With revTPSS, we obtain for tetragonal PbTiO3 a ΔE_f of -2.35 eV per atom. When it is measured, the formation enthalpy is -2.485 eV/atom (distorted CaTiO3 type, 298 K).
Calculations on CuAl2O4 [Fd-3m] with r²SCAN+D4 yield an average volume per atom of 9.2 Å3/atom. When it is measured, the volume is 9.33 Å³/atom (diffraction).
With DFT (r2SCAN), we obtain for A15 Cr3Ga [Pm-3n] a lattice constant a of 4.864 Å. As measured, it has a = 4.652 Å.
With optB88-vdW, we obtain for A15 Nb3Sn [Pm-3n] a net magnetization of 0.00 μ_B/atom.
Calculations on NaAsS2 [P2_1/c] with PBE+D3 yield a ΔE_f of -0.65 eV per atom.
With DFT-PBEsol, we obtain for Zr2Ga [I4/mcm] a net magnetization of 0.00 μ_B/atom.
With hybrid DFT (HSE06), we obtain for cubic vacancy-ordered double perovskite Rb2TeI6 a lattice constant a of 11.829 Å.
With vdW-DF3-opt2, we obtain for scheelite-type BaWO4 [I41/a] a ΔE_f of -2.84 eV per atom. In experiments on BaWO4 (I41/a), the formation enthalpy is -407.7 kcal/mol (298 K).